Calculated properties

| formula | symmetry | case | experiment | theory | remark | result |
|---|---|---|---|---|---|---|
| Cu2AlBSe4 | I-4 | +1.5% uniaxial strain along [001] | - | GW (G₀W₀@r2SCAN) | - | computed band gap 2.24 eV |
| HfAu | Pmma | - | - | PET-OMat-S (machine-learned potential) | - | volume 19.5 A^3/atom |
| Rb2Pt3Se4 | Fmmm | - | - | r2SCAN | - | computed band gap 1.27 eV |
| Ta2V2WMn | P4mm | - | - | PBEsol | without LO-TO splitting | highest optical phonon frequency at Γ 312 1/cm |
| Ti2ZrZn3 | P4/mmm | - | - | rev-vdW-DF2 | doubtful: it includes the strain energy of another functional's geometry | formation enthalpy -0.23 eV per atom |
| CoNiW2P4 | P-3m1 | - | - | SevenNet-0 (machine-learned potential) | - | K0 180 GPa |
| Nb3Sb | Pm-3n | at a pressure of 4 GPa | Nb3Sb (Pm-3n) at ambient pressure: volume = 18.19 Å³/atom (diffraction) | LDA | - | volume 17.3 A^3/atom |
| niobium disilicide | Cmcm | biaxial ε∥ = +1.2%, (001) plane | unstrained NbSi2 (P6222): volume = 14.60 Å³/atom (diffraction) | HSE06 | - | volume 15.1 A^3/atom |
| MoV2C2 | R-3m | on the lattice of TiV2C2 | - | HSE06 | - | computed band gap 0.00 eV |
| orthorhombic bismuth sulfide | - | biaxial ε∥ = +1.5%, (100) plane | - | MACE-MPA-0+D3(BJ) (machine-learned potential) | - | lowest ω_opt(Γ) (< 0 if imaginary) 12.52 1/cm |
| SrCuSi3 | I4mm | - | - | PBEsol | - | out-of-plane (c-axis) ρλ product 53.64 10⁻¹⁶ Ω m² |
| KNaLi2Be4Sb3P | Cm | - | - | PBEsol | - | conduction-band effective mass 0.48 m₀ |